Simulation summary

rhombohedral ScInF6 in R-3, #148 by GGA-PBE → ΔE<sub>f</sub> -3.23 eV per atom
Cu3Au-type HfIr<sub>3</sub> by r2SCAN meta-GGA → ΔE<sub>f</sub> -0.85 eV per atom
Na<sub>2</sub>CdSi in P6<sub>3</sub>/mmc by r2SCAN meta-GGA → ΔE<sub>f</sub> -0.01 eV per atom
FeO in Cmcm by r²SCAN+U → ΔE<sub>f</sub> -1.33 eV per atom [lab value: FeO (Fm-3m): formation enthalpy = -272 kJ/mol, or -1.41 eV/atom (powder, tabulated thermochemical value)]